A statistically disordered mixed crystal of BaAl2Ge1.5Si0.5 in I4/mmm was studied in r²SCAN, where its volume equals 23.6 Å³ per atom. Within r²SCAN, Ti2AlN in R-3m is found to have a volume of 13.2 Å³ per atom. YGG (yttrium gallium garnet) was studied in r²SCAN, where its volume equals 11.6 Å³ per atom. When Y3Ga5O12 (Ia-3d) is measured, the volume is 11.55 Å³/atom (diffraction). Sc4S3 in Cmmm was studied in r²SCAN, where its volume equals 19.1 Å³ per atom. CdGa2I6 in R3 was studied in r²SCAN+rVV10, where its volume equals 37.7 Å³ per atom. Co(HSeO3)2·2H2O in P21/c was studied in r²SCAN+U+rVV10, where its volume equals 10.1 Å³ per atom. A statistically disordered mixed crystal of CuScxGa1−xO2 (x = 0.9) in R-3m was studied in r²SCAN, where its volume equals 12.5 Å³ per atom. KHgCoCl6 in C2 was studied in r²SCAN+U+rVV10, where its volume equals 30.1 Å³ per atom. Within r²SCAN, YAlO3 in Pnma is found to have a volume of 10.2 Å³ per atom. As measured, YAlO3 (P63/mmc) has a volume of 12.34 Å³/atom (diffraction). TlReOCl4 in C2/m was studied in r²SCAN+rVV10, where its volume equals 22.6 Å³ per atom. Within r²SCAN+rVV10, Nb(HPO3)2 in P-1 is found to have a volume of 12.0 Å³ per atom. Within r²SCAN, a statistically disordered mixed crystal of Al1−xRhx (x = 0.746) in Fm-3m is found to have a volume of 13.7 Å³ per atom. Within r²SCAN+rVV10, Y4As3 in R-3m is found to have a volume of 26.5 Å³ per atom. Within r²SCAN+rVV10, a statistically disordered mixed crystal of TixZr1−xS2 (x = 0.256) in P-3m1 is found to have a volume of 22.0 Å³ per atom. Within r²SCAN, CeAgAu in P-6m2 is found to have a volume of 23.6 Å³ per atom. A random alloy of Ba3Mn0.5V1.5O8 in R-3m was studied in r²SCAN+U, where its volume equals 15.8 Å³ per atom.